Simulation summary

- AlGaInP3 (P3m1), +1% biaxial strain in the (10-10) plane: PET-OMat-S (machine-learned potential) volume 22.9 Å³/atom
- Hf2CaBaO6 (P4/mmm): r2SCAN (remark: doubtful: it includes the strain energy of another functional's geometry) formation energy -3.65 eV/atom
- Li2MgSb (P4/mmm), on the lattice of Li2MgBi: PBE density of states within about 0.2 eV of the Fermi level 0.232 states/eV per atom, mean Fermi velocity 8.010 10⁵ m/s, shear modulus (Hill average) 24.37 GPa, Young's modulus (Hill average) 55.53 GPa, elastic constant C11 72.27 GPa, elastic constant C12 2.53 GPa
- Sc2Ge2Te5 (P-3m1), +1.6% biaxial strain in the (0001) plane: rev-vdW-DF2 calculated band gap 0.74 eV
- Ti4VCN4 (R3m), +1% uniaxial strain along [0001]: r2SCAN density of states within about 0.2 eV of the Fermi level 0.464 states/eV per atom
- GaIn3Se3S (P3m1): PBE0@PBE calculated smallest direct gap 1.721 eV
- rhombohedral TiBaO3 (R3m): PBEsol0 calculated band gap 4.48 eV; vs experimental value: TiBaO3 (perovskite, P4mm): band gap = 3.3 eV (approximate)
- Li4MgGeO4 (C2/m): PET-OMat-S (machine-learned potential) volume 9.7 Å³/atom
- AlN (P6_3/mmc), +1.5% uniaxial strain along [11-20]: PBEsol mean transverse strain -0.173 %
- Ta2CaSrO6 (I-42m): LDA density of states within about 0.2 eV of the Fermi level 0.254 states/eV per atom
- Nb3TaC4 (Pm), on the lattice of TaNb3N4: r2SCAN calculated band gap 0.00 eV
- diamond (C): Tersoff (force field) shear modulus (Hill average) 571.8 GPa, Young's modulus (Hill average) 1202 GPa, elastic constant C11 1088 GPa, elastic constant C12 125.2 GPa, elastic constant C44 641.3 GPa, Poisson's ratio (Hill average) 0.051; vs experimental value: shear modulus = 534.3 GPa (diamond, Brillouin scattering), Young's modulus = 1143 GPa (diamond, polycrystal, 300 K, CVD diamond), C11 = 1076 GPa (diamond, single crystal, 293 K, ultrasonic), C12 = 125.2 GPa (cubic, 298 K), C44 = 578 GPa (single crystal, 300 K), Poisson's ratio = 0.069 (diamond, polycrystal, CVD)